Computed values

* monoclinic LiP<sub>3</sub>H<sub>2</sub> (Cc), start: r²SCAN: GW (G0W0@r2SCAN) calculated E<sub>g</sub> 3.4 eV
* rhombohedral Bi<sub>3</sub>SnTi<sub>3</sub>Cs (R-3m): r2SCAN+rVV10 calculated E<sub>g</sub> 0.0 eV
* 2H delafossite AlAuO<sub>2</sub>: evGW0 calculated E<sub>g</sub> 2.0 eV
* tetragonal YBi<sub>3</sub>As<sub>4</sub>O<sub>16</sub> (P-4): r2SCAN+rVV10 calculated E<sub>g</sub> 3.9 eV
* monoclinic WNb<sub>7</sub>Ta<sub>7</sub>PtO<sub>40</sub> (Cm): r2SCANh calculated E<sub>g</sub> 3.2 eV
* AuAl7F24 (I4/m): r2SCAN0 calculated E<sub>g</sub> 3.7 eV
* monoclinic SnTi<sub>3</sub>O<sub>8</sub> (C2/m): HSE06 calculated E<sub>g</sub> 4.0 eV
* rooseveltite (bismuth arsenate): HSE06 calculated E<sub>g</sub> 4.8 eV
* orthorhombic AgTmSe<sub>2</sub> (P2<sub>1</sub>2<sub>1</sub>2<sub>1</sub>): r²SCAN (remark: 4f levels left out) calculated E<sub>g</sub> 1.6 eV
* trigonal W<sub>2</sub>InCsO<sub>8</sub> (P-3m1): DD-r2SCANH with spin-orbit coupling calculated E<sub>g</sub> 8.5 eV
* triclinic Sn<sub>3</sub>SrO<sub>7</sub> (P-1): HSE06 calculated E<sub>g</sub> 2.5 eV
* orthorhombic RuTi<sub>11</sub>Pb<sub>12</sub>O<sub>35</sub>F (Fmm2): r²SCAN calculated E<sub>g</sub> 0.6 eV
* monoclinic Bi<sub>3</sub>Sn<sub>2</sub>Ti<sub>9</sub>K (C2/m): r2SCAN+rVV10 calculated E<sub>g</sub> 0.0 eV
* monoclinic Sn<sub>3</sub>Zn<sub>14</sub>Mg<sub>4</sub>PbTe<sub>2</sub>O<sub>32</sub> (C2): HSE06 calculated E<sub>g</sub> 3.0 eV
* Dy15AsO24 (P1): r²SCAN (remark: 4f levels left out) calculated E<sub>g</sub> 3.8 eV
* NiFeTi2O6 (P1): r2SCAN+U calculated E<sub>g</sub> 1.8 eV
* rhombohedral Pu<sub>6</sub>CuRb<sub>5</sub>Cl<sub>36</sub> (R3): r2SCAN+U calculated E<sub>g</sub> 0.4 eV
* rhombohedral HfGa<sub>2</sub>Se<sub>4</sub> (R3m): HSE06 calculated E<sub>g</sub> 1.1 eV
* wurtzite beryllium sulfide (P6<sub>3</sub>mc): HSE06 calculated E<sub>g</sub> 4.7 eV [experimental value: BeS (F-43m): band gap = 5.5 eV]
* AlGeSe (R-3m): HSE06 calculated E<sub>g</sub> 0.7 eV
* Be2SiO4 (Cc): HSE06 calculated E<sub>g</sub> 6.8 eV [experimental value: Be2SiO4 (R-3): band gap = 8.5 eV (single crystal, 300 K, estimate from VUV reflection and luminescence excitation spectra)]
* tetragonal Zn<sub>16</sub>RuGe<sub>8</sub>Si<sub>7</sub>As<sub>32</sub> (P-4): r2SCANh calculated E<sub>g</sub> 1.2 eV
* tetragonal Pt<sub>9</sub>Cr<sub>2</sub>Mg (P4/mmm): HSE06 calculated E<sub>g</sub> 0.0 eV
* rhombohedral In<sub>2</sub>ZrHf<sub>2</sub>N<sub>2</sub> (R-3m): r²SCAN calculated E<sub>g</sub> 0.0 eV